crystal & symmetry & experiment & functional & mean atomic volume [Å³/atom] \\
\hline
SrB4O7 & Pmn21 & volume 8.37 Å³/atom (diffraction) & r2SCAN meta-GGA & 8.4 \\
CaScPd2 & P4/mmm & - & r2SCAN meta-GGA & 19.7 \\
orthorhombic TiWB & Cmcm & - & r2SCAN meta-GGA & 12.3 \\
orthorhombic YSc4O & Cmcm & - & r2SCAN meta-GGA & 21.0 \\
BaGeTeO6 & P312 & - & r2SCAN meta-GGA & 14.7 \\
GeSiTe3 & R3 & - & rev-vdW-DF2 & 32.8 \\
monoclinic Zr4N3 & C2/m & - & r2SCAN meta-GGA & 13.9 \\
Pr6IrO12 & R-3 & - & r2SCAN meta-GGA & 15.6 \\
cubic PdAsSe & P213 & volume 18.87 Å³/atom (diffraction) & DFT (PBEsol) & 18.7 \\
orthorhombic HfAs & Cmcm & - & rev-vdW-DF2 & 19.2 \\
HfTaN2 & Pbcm & - & r2SCAN meta-GGA & 11.1 \\
trigonal Sr3Fe3TaSi2O14 & P321 & - & HSE06 hybrid DFT & 13.5 \\
Cd2GeSiAs4 & I-4 & - & r²SCAN+rVV10 & 24.3 \\
tetragonal Pr2Zn7Al & P-4m2 & - & r2SCAN meta-GGA & 18.9 \\
tetragonal Nb5Se2 & I4/mmm & - & vdW-DF3-opt2 & 18.7 \\
lead-tin yellow type I (Pb2SnO4) & P42/mbc & - & r²SCAN+rVV10 & 17.2 \\